r²SCAN predicts that WCoB (Pnma) has a cell volume per atom of 10.1 Å³ per atom. When WCoB (Pnma) is measured, the volume is 10.20 Å³/atom (diffraction). r²SCAN predicts that the point defect S<sub>i</sub> in tetragonal Zr<sub>2</sub>Hf<sub>2</sub>O (#123) has a S binding energy (one added atom) of 2.29 eV, a lattice volume expansion due to a single sulfur interstitial of 14.0 Å3 and a net spin moment change of the simulation cell after inserting one sulfur atom of 0.00 μB. r2SCAN, with faces that a learned potential relaxed and DFT didn't predicts that BaZn(SeO3)2 (P21/c) has a nanoparticle formation energy ΔE<sub>f</sub> at a size of 5 nm, using slab models relaxed only with a machine-learned interatomic potential of -1.531 eV/atom. DD-r2SCANH with spin-orbit coupling gives orthorhombic InCaI<sub>3</sub> (#63) a theoretical E<sub>g</sub> of 4.10 eV. r2SCAN+rVV10 predicts that the (331) facet of fluorite-type SrCl<sub>2</sub> has a γ<sub>surf</sub> of 0.38 J/m^2. band alignment in G0W0 (on r2SCAN's bands) gives the (001) facet of monoclinic NbSnSrNaO<sub>6</sub> (#4) a quasiparticle ionisation energy (IE) from G_0W_0 of 7.11 eV and an EA (G0W0, most stable surface) of 1.58 eV. r²SCAN predicts that the (111) facet of M6C-type Fe<sub>3</sub>W<sub>3</sub>C (remark: on the W side of (111), next to W) has a dissociation barrier of adsorbed H<sub>2</sub> (r2SCAN) of 0.06 eV and a r2SCAN transition-state energy for H<sub>2</sub> dissociation of -0.44 eV. r²SCAN gives Cd2Si2Sb3P (C2) a cell volume per atom of 27.8 Å³ per atom.